Calculated properties

ordered WSi0.5Ge0.5 (P2/m, monoclinic); OFR2; mean atomic volume 14.9 A^3/atom
Au-Li-Ag compound Au6LiAg (Cmmm, orthorhombic), under uniaxial strain of -0.75% in the [010] direction; PBEsol; mean atomic volume 16.5 A^3/atom
ordered Mg0.25Cd0.5Zn0.25S (R3m, rhombohedral); r²SCAN; mean atomic volume 23.2 A^3/atom
MgZn3O4 (P-4m2), +1% biaxial strain in the (001) plane; rigid-ion Morse (force field); mean atomic volume 11.8 A^3/atom
ordered Rb0.5K0.5CdAs (C2/m, monoclinic); GAM; mean atomic volume 34.4 A^3/atom
L12 Ag3Mg (Pm-3m, cubic); rev-vdW-DF2; mean atomic volume 17.4 A^3/atom; vs experiment: volume 17.34 Å³/atom (diffraction)
InGeSbTe3 (P3m1); r²SCAN; mean atomic volume 30.5 A^3/atom
Ta-Mo compound Ta7Mo (Cmmm, orthorhombic), biaxially strained by -0.8% in the (010) plane; PET-OMat-S (machine-learned potential); mean atomic volume 17.8 A^3/atom
titanium tin indium oxide (TiSn5In2O2) (I4/mmm, tetragonal); r²SCAN; mean atomic volume 23.0 A^3/atom
Ca2MoO5 (C2), at 6 GPa; PBEsol; mean atomic volume 13.8 A^3/atom
Mg-Pd-Ga compound MgPd2Ga (P4/mmm, tetragonal); PBEsol; mean atomic volume 14.7 A^3/atom
Ta-W-Ru compound TaW3Ru2 (Cmm2, orthorhombic); r²SCAN; mean atomic volume 15.5 A^3/atom
lithium silver chloride (Li3AgCl4) (I-42m, tetragonal); SevenNet-0 (machine-learned potential); mean atomic volume 22.8 A^3/atom
Sc2SSeH2 (P-3m1, trigonal); SCAN; mean atomic volume 13.3 A^3/atom
Si2CN4 (Aea2, orthorhombic); r²SCAN; mean atomic volume 13.2 A^3/atom
Zr6CN5 (P4/mmm); TM; mean atomic volume 12.2 A^3/atom
Hf2VCN2 (Cm); PBEsol; mean atomic volume 11.0 A^3/atom
FrCu3S2 (P-3m1); PBEsol; mean atomic volume 27.2 A^3/atom
15R-zinc sulfide; r²SCAN; mean atomic volume 19.6 A^3/atom; vs experiment: volume 19.85 Å³/atom (15-layer polytype, diffraction)
silver thiophosphate (Pmn21, orthorhombic), biaxially strained by +0.5% in the (001) plane; PBEsol; mean atomic volume 20.7 A^3/atom; vs experiment: unstrained Ag3PS4 (Pmn21): volume 21.32 Å³/atom (diffraction)
ZrSeS (Cm); HSE06+D3(BJ); mean atomic volume 23.0 A^3/atom
Na2SiN2 (C2/m, monoclinic); PBEsol (remark: doubtful: it relaxed to a cell whose proportions differ from the given one's by over 8%); mean atomic volume 15.4 A^3/atom
CaZnOS (P63mc), -0.75% uniaxial strain along [11-20]; r²SCAN; mean atomic volume 17.2 A^3/atom
ordered Ba0.25Sr0.75S (P4/mmm, tetragonal); r²SCAN; mean atomic volume 29.1 A^3/atom